First-principles data

iridium palladium nickel germanide (IrPd₂NiGe₂) [#115] (+2.4% uniaxial strain along [100]) was studied in r2SCAN, where its DOS near EF (about ±0.2 eV) equals 0.339 states/eV per atom, its strain energy equals 2.748 meV/atom and its uniaxial normal stress (compression negative) equals 2.701 GPa.

Within PBE, the Zn-Pb compound ZnPb [#166] is found to have a density ρ of 9.057 g cm⁻³, a ⟨dNN⟩ of 3.029 Å, a cell length a of 3.635 Å, a c of 13.10 Å and a Zn-site bond length averaged over the 12 nearest neighbours of 3.332 Å.

Within r2SCAN, the Al-Cu compound AlCu [#123] (-2.25% uniaxial strain along [110]) (remark: doubtful: it relaxed to a cell whose proportions differ from the given one's by over 8%) is found to have an atomic volume of 13.0 Å³ per atom. Measurements on unstrained AlCu (C2/m) find a volume of 14.03 Å³/atom (diffraction).

Within PBEsol, the Fe-Co compound FeCo₂ [#12] (-0.75% uniaxial strain along [001]) is found to have a DOS near EF (about ±0.2 eV) of 0.926 states/eV per atom, a near-EF spin polarization of -47.75 %, a largest on-site spin moment of 2.445 μB, a strain energy of 0.519 meV/atom and a uniaxial normal stress (compression negative) of -2.196 GPa.

Within PBE, gold cadmium manganese chloride (Au₂CdMnCl₆) [#146] is found to have a net spin moment of 0.50 Bohr magnetons per atom.

Sb2STe2 [P3m1] (-2.4% biaxial strain in the (0001) plane) was studied in PET-MAD-S 1.6+D3(BJ) (machine-learned potential), where its strain energy equals 8.174 meV/atom and its mean in-plane stress (negative in compression) equals -1.871 GPa.

Within PBEsol, copper cobalt indium oxide (CuCo₂InO₄) [#12] (+2% biaxial strain in the (001) plane) is found to have a first-shell Cu bond distance (max.) of 2.102 Å and a strain component in the direction normal to (001) of -1.760 %.

Within PET-MAD-S 1.6 (machine-learned potential), yttrium gallium aluminum nitride (YGa₂AlN₄) [#6] (remark: without LO-TO splitting) is found to have a highest optical phonon frequency at Γ of 752 cm^-1.

Cd₃SeTe₂ [#119] (at 1.5 GPa) was studied in PBEsol, where its cell length a equals 4.464 Å, its c equals 18.77 Å, its density ρ equals 5.963 g cm⁻³, its ⟨dNN⟩ equals 2.705 Å, its minimum distance from Te to its nearest neighbors equals 2.769 Å and its first-shell Te bond distance (max.) equals 2.770 Å.

Within PBEsol, hafnium zirconium sulfide (Hf₃ZrS₈) [#121] is found to have a theoretical VBM–CBM gap of 0.94 eV.

GaInAsSb [Pmm2] was studied in PET-OMat-S (machine-learned potential), where its atomic volume equals 29.9 Å³ per atom.

stumpflite (PtSb) (+2% biaxial strain in the (11-20) plane, other dimensions held) was studied in PET-OMAD-S (machine-learned potential), where its strain energy equals 14.64 meV/atom and its mean in-plane stress (negative in compression) equals 5.429 GPa.

Sb₄S₃Se₃ [#26] (+3.6% uniaxial strain along [001]) was studied in HSE06@PBE (remark: doubtful: the step to a band edge, which was taken from another method's bands, may not hold here), where its theoretical minimum vertical band gap equals 1.401 eV. In the lab, Sb4S3Se3 (alloy, Pnma) shows a band gap of 1.33 eV (nanostructure, optical absorption).

Within PBEsol, TaSiC₂ [#156] is found to have a density ρ of 7.966 g cm⁻³, a ⟨dNN⟩ of 1.959 Å, a cell length a of 3.212 Å, a c of 10.87 Å and a Ta-site bond length averaged over the 4 nearest neighbours of 2.060 Å.

Within r2SCAN, Si₇C [#38] is found to have a DOS near EF (about ±0.2 eV) of 0.055 states/eV per atom.

wurtzite cadmium(II) sulfide [#186] was studied in r2SCAN, where its E_form equals -0.80 eV atom⁻¹. In the lab, it shows a formation enthalpy of -144 kJ/mol (298 K).

Within PET-OMat-S (machine-learned potential), yttrium chromium germanide (YCrGe₃) [#194] is found to have a bulk modulus B of 109 GPa.

Ru5Pt3 [Pmm2] was studied in PET-OMAD-S (machine-learned potential), where its E_form equals 0.06 eV atom⁻¹.

Ni₂Co₂SiGe₃ [#6] was studied in r2SCAN, where its DOS near EF (about ±0.2 eV) equals 0.331 states/eV per atom.

yttrium scandate [#156] (on the lattice of InScO3) was studied in PBEsol, where its static εr equals 19.5. In experiments on YScO3 (amorphous), the static permittivity is 17 (film).

cesium lithium bismuth bromide (Cs₂LiBiBr₆) [#225] (+1% uniaxial strain along [111]) was studied in PBE0@PBE, where its theoretical VBM–CBM gap equals 4.38 eV.

Within PBEsol, cuprite dicopper oxide (+6.75% shear strain between [001] and [110]) is found to have a theoretical minimum vertical band gap of 0.536 eV. Experimentally, unstrained Cu2O (Pn-3m) has a band gap of 2.17 eV (300 K, direct).

AuPtCd2Pb2 [F222] was studied in SevenNet-l3i5 (machine-learned potential), where its E_form equals -0.17 eV atom⁻¹.

NaCl-type hafnium monocarbide (+1% uniaxial strain along [001]) was studied in PBEsol, where its DOS near EF (about ±0.2 eV) equals 0.144 states/eV per atom, its strain energy equals 1.910 meV/atom and its uniaxial normal stress (compression negative) equals 4.942 GPa.